When hexagonal FeNiGe is calculated with revPBE, the net spin moment is 0.84 μB per atom.
When MnFeCo2Pt2Ni2 [P4/mmm] (superlattice, 2/2 stacking) is calculated with PBE, the net spin moment is 1.38 μB per atom.
When Fe2CoNi2 [Cm] is calculated with LDA, the net spin moment is 1.61 μB per atom.
When FeCoPdNi [Pmmm] is calculated with r2SCAN+rVV10, the net spin moment is 1.46 μB per atom. As measured, Fe0.25Co0.25Ni0.25Pd0.25 (alloy, Fm-3m) has a saturation moment per atom of 1.458 μB (50 K, isothermal magnetization curve).
We ran optB88-vdW on Co2NiPtGe2Si2 [P4mm] (superlattice, 2/2 stacking) and found that its net spin moment is 0.02 μB per atom.
We ran r2SCAN+rVV10 on MnFePtNi [P4mm] and found that its net spin moment is 1.96 μB per atom.
When CrNF [Cmmm] is calculated with PBEsol, the net spin moment is 0.67 μB per atom.
We ran rev-vdW-DF2 on a free-standing 2D crystal of FeBr2 (bilayer, one layer rotated by 180°, Br over deeper-lying Br) and found that its net spin moment is 1.33 μB per atom.
We ran PBE on Mn2NiCuSb2 [P-4m2] and found that its net spin moment is 1.43 μB per atom.
When a free-standing 2D crystal of VTe2 (bilayer, one layer rotated by 180°, Te at the hollow site) is calculated with PBE, the net spin moment is 0.30 μB per atom.
We ran r2SCAN on FeCoPd [P3m1] and found that its net spin moment is 1.70 μB per atom.
We ran MS2 on CuGeO2 [P3m1] and found that its net spin moment is 0.07 μB per atom.
When MnPtPdNi [Pmmm] is calculated with r2SCAN, the net spin moment is 1.31 μB per atom.
We ran r2SCAN on Ni2In-type MnNiSi and found that its net spin moment is 0.97 μB per atom. Experimentally, MnNiSi (phase not stated) has a saturation moment per atom of 0.837 μB (4.2 K, at 21.6 kOe).
When FeCoB2 [Pmn21] is calculated with TPSS, the net spin moment is 0.28 μB per atom.
When MoVS4 [P-6m2] is calculated with LDA, the net spin moment is 0.00 μB per atom.
We ran WC on TiCuNiAl [P4mm] and found that its net spin moment is 0.03 μB per atom.
We ran LDA on MoWRu4Co2 [P-6m2] (superlattice, 1/1 stacking) and found that its net spin moment is 0.25 μB per atom.
We ran PBE+D3(BJ) on a free-standing 2D crystal of VTeSe (parallel-stacked bilayer with Se in the hollow position) and found that its net spin moment is 0.30 μB per atom.
We ran PBE on FeMoCo3Pt3 [Pmm2] (superlattice, 2/2 stacking) and found that its net spin moment is 0.86 μB per atom.
When CoPtNi [P3m1] is calculated with PBEsol, the net spin moment is 0.89 μB per atom.
When VCo2Sn [Fm-3m] is calculated with LDA, the net spin moment is 0.63 μB per atom. In experiments on VCo2Sn (Fm-3m), the saturation moment per atom is 0.302 μB (L2_1 Heusler).
We ran r2SCAN on WVSeSTe2 [P3m1] (1 + 1 superlattice) and found that its net spin moment is 0.16 μB per atom.
When MnP [Pnma] is calculated with PBEsol, the net spin moment is 0.63 μB per atom. Experiment gives it a saturation moment per atom of 0.65 μB (MnP type, saturation magnetisation).
We ran PBE+D3(BJ) on VMoSSeTe2 [P3m1] (superlattice, 1/1 stacking) and found that its net spin moment is 0.14 μB per atom.
We ran PBE on Mn3Cu3Sn2 [P-3m1] (superlattice, 2/2 stacking) and found that its net spin moment is 1.05 μB per atom.
When FeCuNi2 [P2/m] is calculated with PBE, the net spin moment is 0.97 μB per atom.
When awaruite (Ni3Fe) is calculated with SCAN, the net spin moment is 1.33 μB per atom. As measured, it has a saturation moment per atom of 1.183 μB (magnetic induction).
We ran r2SCAN+D3(BJ) on a free-standing 2D crystal of CoO2 (two monolayers in the same orientation, oxygen above cobalt) and found that its net spin moment is 0.33 μB per atom.
When Cr2RhCo [Fm-3m] is calculated with PBEsol, the net spin moment is 1.47 μB per atom.
We ran r2SCAN on FeMnB2 [Pmc21] and found that its net spin moment is 0.99 μB per atom. Experiment gives FeMnB2 (alloy, Pnma) a saturation moment per atom of 0.6816 μB (magnetometry).
We ran PBEsol on Co6NiPd [Pmm2] (superlattice, 1/1 stacking) and found that its net spin moment is 1.37 μB per atom.